Computed values

formula & symmetry & system & measured & theory & remark & average volume per atom [Å^3/atom] \\
\hline
calcium ruthenium zinc oxide (Ca₂RuZnO₆) & I4/m & - & - & DFT-HSE06 & - & 11.4 \\
ordered Sn₀.₄Si₀.₂Ge₀.₄ & R3m & - & - & PET-OMat-S (machine-learned potential) & - & 28.0 \\
tantalum vanadium carbide (Ta₇VC₄) & Pm & - & - & HSEsol & - & 13.1 \\
C₈H₈O₂Te₂ & P1̄ & -0.5% (001) biaxial strain & - & HSE06+D3 & - & 12.3 \\
LiO₄Cl & P4₂/nmc & - & LiO4Cl (Pnma): volume 11.91 Å³/atom (173 K, diffraction) & DFT-PBEsol & doubtful & 14.4 \\
TiSiO₄ (titanium orthosilicate) & I4̄m2 & - & - & AM05 & - & 10.1 \\
PtAg & R-3m & at 5 GPa & - & DFT-r2SCAN & - & 15.6 \\
NbAg₂CuS₃Te & Cm & Cm atomic arrangement with 50% mixed pairs & - & DFT-PBEsol & - & 24.8 \\
Al₂GeS & I4̄2d & pressurized to 4 GPa & - & optB88-vdW & - & 21.2 \\
CH₄N₂Se & P2₁2₁2 & pressurized to 2 GPa & - & PET-OMat-S+D3(BJ) (machine-learned potential) & - & 10.2 \\
potassium cadmium silicide (K₂CdSi) & Cmcm & - & - & DFT-PBEsol & - & 32.2 \\
hafnium ruthenium palladium phosphide (Hf₂RuPdP₂) & Ama2 & - & - & DFT-HSE06 & - & 17.4 \\
intermetallic Rh₅Ni & Cmmm & - & - & DFT-r2SCAN & - & 13.3 \\
TaAg2 & P6422 & - & - & DFT-PBEsol & - & 17.0 \\
intermetallic Ta₅Cr₄ & I4/mmm & - & - & SevenNet-l3i5 (machine-learned potential) & - & 15.4 \\
ordered MnSe₀.₅Te₀.₅ & Pmmn & +3% (001) biaxial strain & - & DFT-PBEsol & not the ground state & 20.5 \\